First-principles data

tetragonal ordered Cd0.5Hg0.5S (P-4m2), uniaxial strain ∥ [110]: -1% by PBE0@PBE → theoretical smallest direct gap 1.846 eV
trigonal GeBiSb3Te7 (P3m1) by PBE0@PBE (remark: doubtful: the step to a band edge, which was taken from another method's bands, may not hold here) → theoretical smallest direct gap 0.816 eV
Cs3YBr6 (Fm-3m), at 6 GPa by DFT-r2SCAN → theoretical smallest direct gap 4.941 eV
C (Fd-3m), -1.5% biaxial strain in the (001) plane, other dimensions held by PBE+D4 → theoretical smallest direct gap 5.560 eV; vs experiment: unstrained C (Fd-3m): smallest direct gap = 7.3 eV (ultraviolet reflectance with Kramers-Kronig analysis)